Calculated properties

Compound; Space group; System; Functional; Remark; Result; measured
monoclinic CoNi3B2; C2; -1.2% biaxial strain in the (100) plane; DFT (PBE); -; "longest distance from B to its first shell of neighbours 2.152 Å; strain normal to the (100) plane 1.235 %"; -
α-MgH2; P4_2/mnm; -; PBEsol+D3(BJ)-ATM; -; volume 9.8 Å³ per atom; volume 10.27 Å³/atom (diffraction)
cubic BaSnO3; -; +1% uniaxial strain along [001]; CHGNet 0.3.0+D3(BJ) (machine-learned potential); -; volume 14.5 Å³ per atom; unstrained BaSnO3 (Pm-3m): volume 13.87 Å³/atom (diffraction)
hexagonal WMo3Se8; P-6m2; +1.5% shear strain between [0001] and [11-20]; r2SCAN+D3(BJ); -; "energy relative to the unstrained cell 0.239 meV/atom; shear stress 0.247 GPa"; -
WMoS2Se2; -; sheet, +0.8% uniaxial strain along a shortest lattice vector; DFT (PBE); -; transverse strain in the plane -0.175 %; -
Zn2SiO4 phase II; -; +1.5% biaxial strain in the (001) plane, other dimensions held; DFT (PBE); -; "energy relative to the unstrained cell 4.254 meV/atom; mean in-plane stress, positive in tension 4.141 GPa"; -
Ba2BiTaO6; R-3; -; DFT (PBE); doubtful: it includes the strain energy of another functional's geometry; formation energy -2.56 eV per atom; -
Hf2ZrMoN4; P3m1; -; revPBE; -; density of states within about 0.2 eV of the Fermi level 0.387 states/eV per atom; -